{"formula": "Rb3RuO5", "sg": "#152", "xc": "DFT-HSE06", "computed energy band gap [eV]": 1.7}
{"formula": "Ag3O2(SeO4)", "sg": "#36", "xc": "DFT-HSE06", "computed energy band gap [eV]": 0.0}
{"formula": "K3PuSi2O7", "sg": "#63", "xc": "DFT-HSE06", "computed energy band gap [eV]": 2.8}
{"formula": "Cs5K3Cl8", "sg": "#166", "xc": "DFT-HSE06", "computed energy band gap [eV]": 6.2}
{"formula": "K2UO2S2", "sg": "#12", "xc": "DFT-HSE06", "computed energy band gap [eV]": 2.6}
{"formula": "Gd2BiAuO6", "sg": "#2", "xc": "DFT-HSE06", "computed energy band gap [eV]": 1.7}
{"formula": "Li2ThS3", "sg": "#12", "xc": "DFT-r2SCAN", "computed energy band gap [eV]": 2.9}
{"formula": "Ca3Ag2Zn2P4", "sg": "#164", "xc": "DFT-HSE06", "computed energy band gap [eV]": 0.1}
{"formula": "Pb2O(OH)I", "sg": "C2/m", "xc": "DFT-HSE06", "computed energy band gap [eV]": 2.9}
{"formula": "LVPF (LiV(PO4)F)", "sg": "#2", "xc": "DFT-HSE06", "computed energy band gap [eV]": 3.4}
{"formula": "VNi4Zn3", "sg": "#123", "xc": "DFT-r2SCAN", "computed energy band gap [eV]": 0.0}
{"formula": "Pd7AlP2Te2", "sg": "#139", "xc": "DFT-r2SCAN", "computed energy band gap [eV]": 0.0}
{"formula": "Cu(O2)(SeO3)", "sg": "P212121", "xc": "DFT-HSE06", "computed energy band gap [eV]": 2.4}
{"formula": "In2S3", "sg": "R-3c", "xc": "GW (G0W0@r2SCAN)", "computed energy band gap [eV]": 1.4, "observed": "In2S3 (β, I41/amd): band gap = 2.0 eV"}
{"formula": "ThPSe", "sg": "P4/nmm", "xc": "DFT-HSE06", "computed energy band gap [eV]": 0.0}
{"formula": "rutile TaO2", "sg": "P42/mnm", "xc": "DFT-HSE06", "computed energy band gap [eV]": 0.0, "observed": "TaO2 (P42/mnm): band gap = 0.3 eV (film, spectroscopic ellipsometry)"}